Simulation summary

rhombohedral ordered SnSe0.5Te0.5 (R-3m) by PET-OMat-S (machine-learned potential) (remark: without LO-TO splitting) => highest optical phonon frequency at Γ 117 cm^-1
Li2MnF6 (P-3m1) by PBE+U => atomic volume 11 Å^3/atom [expt.: volume 10.44 Å³/atom (diffraction)]
wurtzite AlN (P63mc) by DFT-PBEsol => elastic tensor component C33 355.6 GPa, elastic tensor component C44 111.7 GPa, polycrystalline Poisson's ratio ν (Hill average) 0.253, empirically estimated Vickers hardness 18.09 GPa, aggregate compressional wave velocity VP 10.55 km s⁻¹, transverse elastic wave velocity in the polycrystal 6.069 km s⁻¹ [expt.: C33 395 GPa (wurtzite), C44 124.6 GPa (single crystal, ultrasonic pulse-echo), Poisson's ratio 0.239 (wurtzite), Knoop hardness 1230 kgf/mm², or 12.06 GPa (100 g load), longitudinal speed of sound 10.72 km/s (ceramic, hot pressed, 2 um grains, 1% voids), transverse speed of sound 6333 m/s (wurtzite)]
8H-ZnS, +0.75% uniaxial strain along [0001] by Stillinger-Weber (force field) => energy relative to the unstrained structure 0.241 meV/atom, uniaxial stress σ (positive in tension) 0.534 GPa
trigonal InAlPSb (P3m1) by DFT-r2SCAN (remark: without LO-TO splitting) => highest optical phonon frequency at Γ 409 cm^-1
monoclinic BiNi7O12 (Cm) by PBE+U => atomic volume 10 Å^3/atom
zinc-blende ZnSe (F-43m), -4.5% biaxial strain in the (001) plane, other dimensions held by GW (G0W0@PBEsol) => computed lowest direct bandgap 2.438 eV [expt.: unstrained ZnSe (F-43m): band gap 2.67 eV (300 K, direct)]
hexagonal-diamond Ge, at 1.5 GPa by PBEsol0 => computed band gap 1.0 eV
orthorhombic SrTiO3 (Amm2), +1.6% uniaxial strain along [100] by DFT-r2SCAN (remark: without LO-TO splitting) => highest optical phonon frequency at Γ 541 cm^-1 [expt.: unstrained SrTiO3 (cubic perovskite, Pm-3m): highest zone-centre phonon 546 cm⁻¹ (earlier experimental reports)]
tetragonal Ba2TiO4 (I4/mmm), on the lattice of Ba2HfO4 by DFT-PBEsol => K0 63 GPa
alpha-GaN, started as wurtzite by PBEsol+D3(BJ) (remark: doubtful: it includes the strain energy of another functional's geometry) => ΔEf -0.6 eV atom⁻¹ [expt.: formation enthalpy -37.7 kcal/mol (N2 equilibrium pressure)]
cubic SnNbO3 (Pm-3m) by MACE-MPA-0 (machine-learned potential) => lowest zone-center optical phonon frequency (negative if imaginary) 60.05 cm^-1
rhombohedral Sc3GaO6 (R3), at 12 GPa by DFT-PBE => effective mass of electrons 2.03 mₑ
rhombohedral TaVCN (R3m) by DFT-PBEsol => atomic volume 10 Å^3/atom
tetragonal Na3V6N11 (P4bm), -2% uniaxial strain along [100] by r2SCAN+D3(BJ) => direction-averaged hole mass mh (harmonic mean) 1.633 mₑ, energy relative to the unstrained structure 1.182 meV/atom, uniaxial stress σ (positive in tension) -1.382 GPa
Ge4SSe2Te (Pm), +3% uniaxial strain along [001] by rev-vdW-DF2 (remark: doubtful) => direction-averaged hole mass mh (harmonic mean) 0.504 mₑ
PdNi3Ge2Si2 (Pm), -3% uniaxial strain along [100], other dimensions held by DFT-PBE => mean NN distance 2.331 Å, distance from nickel to the closest atom in its first coordination shell 2.296 Å, d_max from Ni to its first coordination shell 2.825 Å
LaOBiS2, 2D sheet, +2% biaxial strain in its plane by DFT-PBE => computed band gap 1.0 eV
monoclinic ordered Ba0.5Sr0.5Ga4 (C2/m), +1% uniaxial strain along [100] by PET-MAD-S 1.6 (machine-learned potential) => energy relative to the unstrained structure 0.540 meV/atom, uniaxial stress σ (positive in tension) 0.790 GPa
rhombohedral Li2Cr3NbO8 (R-3m) by DFT-PBE (remark: not the ground state) => ΔEf -2.2 eV atom⁻¹
beta-GaS by PBE+D3 => atomic volume 22 Å^3/atom [expt.: volume 21.57 Å³/atom (diffraction)]
Cd3Zn2S3Se2 (R3m), -4.5% uniaxial strain along [1-100] by PET-OMAD-S (machine-learned potential) => atomic volume 23 Å^3/atom
MoZrS4 (P-6m2), on the lattice of MoReS4 by PBE+D3(BJ) (remark: doubtful) => mean density of states in a window of roughly ±0.2 eV centred on EF 0.196 states/eV per atom
tetragonal SrPbF4 (P4/nmm) by rev-vdW-DF2 => atomic volume 16 Å^3/atom
tetragonal BaTiO3 (P4mm) by DFT-PBEsol => computed lowest direct bandgap 2.236 eV [expt.: smallest direct gap 3.13 eV (tetragonal, single crystal, 298 K, from k^2 extrapolation, optical absorption edge)]
hexagonal Ca2H3PO6 (P-62m), +2.4% uniaxial strain along [0001] by PBE0@PBE => computed band gap 4.2 eV
tetragonal Zr2CN (P4/mmm) by WC => mean density of states in a window of roughly ±0.2 eV centred on EF 0.257 states/eV per atom, Fermi velocity averaged over the Fermi surface 7.912 10⁵ m/s
orthorhombic Hf2WTiO8 (Cmm2), -1.2% uniaxial strain along [001] by PET-OMat-S (machine-learned potential) => energy relative to the unstrained structure 1.652 meV/atom, uniaxial stress σ (positive in tension) -3.659 GPa
AlB7N8 (P-6m2), at 1.5 GPa by PBE+D3(BJ) => direction-averaged hole mass mh (harmonic mean) 1.351 mₑ
cubic CsRbSnI6 (F-43m) by DFT-PBEsol => atomic volume 42 Å^3/atom
rhombohedral ordered InP0.5As0.5 (R3m) by DFT-PBEsol => atomic volume 27 Å^3/atom
LaAgO2 (P-6m2), -1.5% biaxial strain in the (0001) plane by DFT-r2SCAN (remark: doubtful: it includes the strain energy of another functional's geometry) => energy relative to the unstrained structure 0.715 meV/atom